Calculated properties

r2SCAN+SOC predicts that L10 CoPt [#123] has a magnetization M of 1.20 μB/atom. In the lab, it shows a net moment of 1.2 μB/atom.